DFT results

According to PBEsol, beta-CuCNS (P6_3mc) (ε_[11-20] = -1.5%, uniaxial) has a CBM effective mass of 0.77 m₀.
According to LDA, Ba4Sb2S (I4/mmm) has a CBM effective mass of 0.35 m₀.
At the vdW-DF-cx level, C6H6S6 (P2_1/c) (at a pressure of 4.5 GPa) shows a CBM effective mass of 1.36 m₀.
According to r2SCAN, Ga2Se3S2 (Cm) (remark: doubtful) has a CBM effective mass of 0.31 m₀.
According to HISS, CH6BF4N3 (R3m) (at 1 GPa) has a CBM effective mass of 1.95 m₀.
According to LAK, Li2SnGeS4 (Cm) (-0.5% isotropic strain within the (100) plane) has a CBM effective mass of 0.59 m₀.
According to SCAN, cubic KMnCl3 (at a pressure of 4 GPa) (remark: doubtful) has a CBM effective mass of 2.47 m₀.
When MoSe2 (1H monolayer, P63/mmc) is measured, the electron mass is 0.8 m_e (monolayer, temperature dependence of Shubnikov-de Haas oscillation amplitude). According to LDA (VWN), 3R-MoSe2 (ε_[0001] = -2%, uniaxial) has a CBM effective mass of 0.56 m₀.
According to HSE06, Lu3Cu3SeS5 (P31m) (remark: doubtful) has a CBM effective mass of 0.76 m₀.
At the PBEsol level, Pb5ZnSTe5 (P3m1) shows a CBM effective mass of 0.41 m₀.
At the PBEsol level, anti-K2NiF4-type K4OBr2 (ε_[110] = +3%, uniaxial) shows a CBM effective mass of 0.38 m₀.
According to r2SCAN, zinc mercury sulfide (Zn3Hg5S8) (Pm) has a CBM effective mass of 0.08 m₀.